Calculated properties

compound  space group  case  functional  remark  result  expt.
Mg2CrTaN4  P2/m  +1.5% uniaxial strain along [100]  hybrid DFT (HSE06)  -  maximum local spin moment 2.806 μ_B; strain-induced change in total energy 2.878 meV atom⁻¹; longitudinal stress in uniaxial tension (+) or compression (−) 6.347 GPa  -
TiO (titanium(II) oxide)  P-62m  +1.5% biaxial strain in the (0001) plane, other dimensions held  vdW-DF3-opt1  doubtful: the average over energy may be far from the value at the Fermi level itself, and can even change the other way  average DOS within approximately ±0.2 eV of the Fermi level 0.162 states/eV per atom  -
MgSb2O6 (magnesium antimonate)  P-31m  -  DFT (PBEsol)  without LO-TO splitting  ω_max(Γ) 642 cm-1  -
NbVS2Se2  P-3m1  spins alternating (0001) planes  rVV10  -  magnetization M 0.0 μB per atom  -
NiPt2Ge2  P4/mbm  at 5 GPa  GAM  doubtful: it relaxed to a cell whose proportions differ from the given one's by over 8%  average DOS within approximately ±0.2 eV of the Fermi level 0.216 states/eV per atom  -
Ir2PtNi  P4/mmm  -  DFT (r2SCAN)  -  length of lattice vector a 2.720 Å; lattice constant c 7.322 Å; crystallographic density Dx 19.56 g/cm3; mean nearest-neighbour distance 2.595 Å  -
ZrB12 (zirconium dodecaboride)  Fm-3m  +1.2% biaxial strain in the (111) plane  DFT (r2SCAN)  -  length of lattice vector a 7.446 Å; crystallographic density Dx 3.556 g/cm3; mean nearest-neighbour distance 1.775 Å; shortest Zr–neighbor distance in the first coordination shell 2.755 Å; d_max from Zr to its first coordination shell 2.776 Å; out-of-plane strain normal to (111) -0.221 %  unstrained ZrB12 (Fm-3m): a = 7.404 Å (140 K, diffraction); unstrained ZrB12 (cubic, Fm-3m): density 3.63 g/cm³
Mo3S5Se  R3  -  evGW0@r²SCAN  -  calculated bandgap energy 0.9 eV  -